{"compound": "AgCu2", "space_group": "P-3m1", "method": "DFT (PBEsol)", "volume [Å³ per atom]": 13.3}
{"compound": "SiO2", "space_group": "R32", "method": "DFT (PBE)", "volume [Å³ per atom]": 16.4, "experiment": "SiO2 (P3121): volume 12.56 Å³/atom (diffraction)"}
{"compound": "Cd2STe", "space_group": "P3m1", "method": "DFT (PBEsol)", "volume [Å³ per atom]": 29.0}
{"compound": "Na3AgI4", "space_group": "P-43m", "method": "DFT (PBEsol)", "volume [Å³ per atom]": 41.1}
{"compound": "SnPtS2SeTe", "space_group": "Pm", "method": "SevenNet-l3i5+D3(BJ) (machine-learned potential)", "remark": "doubtful: it relaxed to a cell whose proportions differ from the given one's by over 8%", "volume [Å³ per atom]": 22.9}
{"compound": "InAlGa2O6", "space_group": "Cm", "method": "DFT (PBEsol)", "volume [Å³ per atom]": 11.1}
{"compound": "AlGa3P4", "space_group": "P-43m", "method": "r2SCAN meta-GGA", "volume [Å³ per atom]": 20.3}
{"compound": "ZnGeSn2O6", "space_group": "R3", "method": "DFT (PBEsol)", "volume [Å³ per atom]": 12.0}
{"compound": "AgSbTeSe", "space_group": "I-4m2", "method": "SevenNet-l3i5 (machine-learned potential)", "volume [Å³ per atom]": 26.4}
{"compound": "YPb2TaO6", "space_group": "Amm2", "method": "SevenNet-l3i5+D3(BJ) (machine-learned potential)", "volume [Å³ per atom]": 15.7}
{"compound": "Pb6C4SnGe", "space_group": "C2", "method": "PET-OMat-S (machine-learned potential)", "volume [Å³ per atom]": 24.4}
{"compound": "rock-salt NaI", "method": "vdW-DF-cx", "volume [Å³ per atom]": 33.8, "experiment": "volume 33.90 Å³/atom (diffraction)"}
{"compound": "Fe", "space_group": "Fm-3m", "method": "PET-OMat-S (machine-learned potential)", "volume [Å³ per atom]": 10.3, "experiment": "volume 11.58 Å³/atom (diffraction)"}
{"compound": "hexagonal CdTe", "method": "DFT (PBE)", "volume [Å³ per atom]": 36.3, "experiment": "CdTe (F-43m): volume 34.01 Å³/atom (diffraction)"}
{"compound": "Al4In4Te2Se3S3", "space_group": "P3m1", "method": "PBE+D3(BJ)", "volume [Å³ per atom]": 26.8}
{"compound": "Rb2PdAgF6", "space_group": "I4/mmm", "method": "PET-MAD-S 1.6 (machine-learned potential)", "volume [Å³ per atom]": 16.2}
{"compound": "WAs2", "space_group": "C2/m", "method": "DFT (PBE)", "volume [Å³ per atom]": 17.3}
{"compound": "MnVC2", "space_group": "P-6m2", "method": "PET-OMat-S (machine-learned potential)", "volume [Å³ per atom]": 8.5}
{"compound": "GeSi2O6", "space_group": "C2/c", "method": "rigid-ion Morse (force field)", "volume [Å³ per atom]": 11.0}
{"compound": "SrPbHfTiO6", "space_group": "Pmm2", "method": "SevenNet-l3i5 (machine-learned potential)", "volume [Å³ per atom]": 13.6}
{"compound": "BeZnSeTe", "space_group": "P3m1", "method": "MACE-MPA-0 (machine-learned potential)", "volume [Å³ per atom]": 23.3}
{"compound": "BaPbTi2O6", "space_group": "Pmm2", "method": "SevenNet-0 (machine-learned potential)", "volume [Å³ per atom]": 14.1}
{"compound": "PrCoMnSi2", "space_group": "I-4m2", "method": "PET-OMat-S (machine-learned potential)", "volume [Å³ per atom]": 16.1}
{"compound": "InGa2Al3P6", "space_group": "Cm", "method": "DFT (PBE)", "volume [Å³ per atom]": 21.7}
{"compound": "Mg7ZnS8", "space_group": "P3m1", "method": "DFT (PBE)", "volume [Å³ per atom]": 22.7}
{"compound": "Si4Ge3C", "space_group": "P-43m", "method": "PET-OMat-S (machine-learned potential)", "volume [Å³ per atom]": 18.4}
{"compound": "CrNb2CN2", "space_group": "Imm2", "method": "r2SCAN meta-GGA", "volume [Å³ per atom]": 10.4}
{"compound": "Janus PtSSe", "space_group": "P3m1", "method": "PBE+D3(BJ)", "volume [Å³ per atom]": 18.4}
{"compound": "zinc-blende ZnSe", "space_group": "F-43m", "method": "PET-MAD-S 1.6 (machine-learned potential)", "volume [Å³ per atom]": 22.7, "experiment": "volume 22.55 Å³/atom (diffraction)"}
{"compound": "Rb3TaO8", "space_group": "I-42m", "method": "r2SCAN meta-GGA", "volume [Å³ per atom]": 16.7, "experiment": "volume 16.76 Å³/atom (diffraction)"}
{"compound": "WMoS2Se2", "space_group": "Cm", "method": "MACE-MPA-0+D3(BJ) (machine-learned potential)", "volume [Å³ per atom]": 19.2}
{"compound": "rock-salt AgCl", "space_group": "Fm-3m", "method": "DFT (PBE)", "volume [Å³ per atom]": 22.0, "experiment": "volume 21.33 Å³/atom (diffraction)"}